Simulation summary

Crystal & Space group & System & observed & Theory & Remark & Result \\
\hline
rhombohedral NbAl2Hf2N5 & R-3m, #166 & - & - & r2SCAN+SOC & - & density of states within about 0.2 eV of the Fermi level 0.171 states/eV per atom \\
rhombohedral SnIn2Au4 & R-3m, #166 & - & - & rMS-RPBEl & - & density of states within about 0.2 eV of the Fermi level 0.308 states/eV per atom \\
tetragonal CuIr3Zr2Si4 & P-4m2, #115 & +1% biaxial strain in the (001) plane & - & hybrid DFT (HSE06) & - & density of states within about 0.2 eV of the Fermi level 0.344 states/eV per atom; energy relative to the unstrained cell 1.358 meV/atom; mean in-plane stress, positive in tension 1.402 GPa \\
orthorhombic Sn2ZrHf5Ge & Amm2, #38 & -2.4% uniaxial strain along [010] & - & DFT (r2SCAN) & - & density of states within about 0.2 eV of the Fermi level 0.356 states/eV per atom; energy relative to the unstrained cell 6.861 meV/atom; uniaxial stress, positive in tension -4.265 GPa \\
tetragonal MoZr3C4 & I4/mmm, #139 & - & - & DFT (PBEsol) & - & density of states within about 0.2 eV of the Fermi level 0.357 states/eV per atom; shear modulus (Hill average) 185.7 GPa; Young's modulus (Hill average) 450.9 GPa; elastic constant C11 566.8 GPa; elastic constant C12 114.0 GPa; elastic constant C13 110.1 GPa \\
tetragonal Ni2TaZrSi4 & P4mm, #99 & - & - & BLYP & - & density of states within about 0.2 eV of the Fermi level 0.680 states/eV per atom; spin polarisation near the Fermi level -1.05 %; largest spin moment on one atom 0.136 μB \\
hexagonal PbNb2C & P6_3/mmc, #194 & - & - & AM05 & - & density of states within about 0.2 eV of the Fermi level 0.466 states/eV per atom \\
rhombohedral Cu2Ru3Si5 & R-3m, #166 & - & - & DFT (PBEsol) & - & density of states within about 0.2 eV of the Fermi level 0.568 states/eV per atom \\
tetragonal In2Co2Ir2ZrHf & P-4m2, #115 & - & - & DFT (LDA) & - & density of states within about 0.2 eV of the Fermi level 0.632 states/eV per atom; spin polarisation near the Fermi level 3.10 %; largest spin moment on one atom 0.773 μB \\
HgSnSTe & P21/m & - & - & WC & - & density of states within about 0.2 eV of the Fermi level 0.290 states/eV per atom \\
AlB2-type TaB2 & - & - & shear modulus = 228 GPa (powder), Young's modulus = 551 GPa (powder) & DFT (r2SCAN) & - & density of states within about 0.2 eV of the Fermi level 0.321 states/eV per atom; mean Fermi velocity 9.094 10⁵ m/s; shear modulus (Hill average) 203.3 GPa; Young's modulus (Hill average) 502.3 GPa; elastic constant C11 616.6 GPa; elastic constant C12 161.5 GPa \\
tetragonal Al4CoGd2Si2 & I4/mmm, #139 & +3% shear strain between [110] and [001] & - & DFT (r2SCAN) & - & density of states within about 0.2 eV of the Fermi level 0.305 states/eV per atom; spin polarisation near the Fermi level -18.51 %; largest spin moment on one atom 6.864 μB \\
rhombohedral NbTiVS6 & R3, #146 & - & - & TASK & - & density of states within about 0.2 eV of the Fermi level 0.295 states/eV per atom; spin polarisation near the Fermi level 91.92 %; largest spin moment on one atom 1.700 μB \\
rhombohedral V2PtGe4 & R-3m, #166 & - & - & DFT (PBEsol) & doubtful: it relaxed to a cell whose proportions differ from the given one's by over 8% & density of states within about 0.2 eV of the Fermi level 0.647 states/eV per atom; spin polarisation near the Fermi level 6.58 %; largest spin moment on one atom 0.155 μB \\
rhombohedral Hg2Cd2SeTe3 & R-3m, #166 & - & - & BEEF-vdW & doubtful & density of states within about 0.2 eV of the Fermi level 0.564 states/eV per atom \\
L12 Sn3U & - & - & - & hybrid DFT (HSE06) & not the ground state & density of states within about 0.2 eV of the Fermi level 0.533 states/eV per atom \\
rhombohedral AlW3Nb3Ti & R3, #146 & - & - & r2SCAN-L & - & density of states within about 0.2 eV of the Fermi level 0.602 states/eV per atom \\
monoclinic BaSbAs2 & C2/m, #12 & - & - & MS-B86bl & - & density of states within about 0.2 eV of the Fermi level 0.057 states/eV per atom \\
tetragonal LaTeSe2O & P4/nmm, #129 & +2.25% biaxial strain in the (001) plane, other dimensions held & - & r2SCAN+rVV10 & - & density of states within about 0.2 eV of the Fermi level 0.167 states/eV per atom \\
hexagonal PdZr3Hf3Sb2 & P-62m, #189 & +4.5% biaxial strain in the (0001) plane, other dimensions held & - & OFR2 & - & density of states within about 0.2 eV of the Fermi level 0.564 states/eV per atom; energy relative to the unstrained cell 75.35 meV/atom; mean in-plane stress, positive in tension 11.57 GPa \\
rhombohedral Sn6AuCo & R-3, #148 & - & - & hybrid DFT (HSE06) & - & density of states within about 0.2 eV of the Fermi level 0.412 states/eV per atom \\
tetragonal Ga5FeU & P4/mmm, #123 & - & - & optB88-vdW & - & density of states within about 0.2 eV of the Fermi level 1.048 states/eV per atom; largest spin moment on one atom 0.001 μB \\
tetragonal Ga4Fe2Sc & I4/mmm, #139 & at 6 GPa & - & MS1 & - & density of states within about 0.2 eV of the Fermi level 0.359 states/eV per atom; spin polarisation near the Fermi level -2.08 %; largest spin moment on one atom 1.825 μB \\
tetragonal Ni2PtCoSi4 & I4mm, #107 & +2.4% biaxial strain in the (001) plane, other dimensions held & - & DFT (r2SCAN) & - & density of states within about 0.2 eV of the Fermi level 0.328 states/eV per atom; energy relative to the unstrained cell 17.46 meV/atom; mean in-plane stress, positive in tension 9.034 GPa \\
monoclinic Ti5Ge2Si3 & P2/m, #10 & - & - & DFT (PBEsol) & - & density of states within about 0.2 eV of the Fermi level 0.556 states/eV per atom \\
tetragonal MnScGe & I4/mmm, #139 & - & - & DFT (r2SCAN) & - & density of states within about 0.2 eV of the Fermi level 0.822 states/eV per atom; spin polarisation near the Fermi level -30.00 %; shear modulus (Hill average) 62.99 GPa; Young's modulus (Hill average) 150.5 GPa; largest spin moment on one atom 3.895 μB; energy relative to the P-62m structure 40.89 meV/atom \\
trigonal V3NbCN3 & P3m1, #156 & - & - & TPSS & - & density of states within about 0.2 eV of the Fermi level 0.493 states/eV per atom; spin polarisation near the Fermi level -19.98 %; largest spin moment on one atom 0.784 μB \\
monoclinic PbZn2As3 & Cm, #8 & - & - & MVS & - & density of states within about 0.2 eV of the Fermi level 0.400 states/eV per atom \\
rhombohedral Nb2WV2 & R-3m, #166 & - & - & r2SCAN+SOC & - & density of states within about 0.2 eV of the Fermi level 1.245 states/eV per atom \\
CuAsSe4 & C2/m & - & - & DFT (PBEsol) & - & density of states within about 0.2 eV of the Fermi level 0.501 states/eV per atom \\
BePb3S4 & P-43m & on the lattice of BeCd3S4 & - & DFT (LDA) & - & density of states within about 0.2 eV of the Fermi level 0.428 states/eV per atom \\
tetragonal GaCdAg6 & P4/mmm, #123 & - & - & WC & - & density of states within about 0.2 eV of the Fermi level 0.297 states/eV per atom \\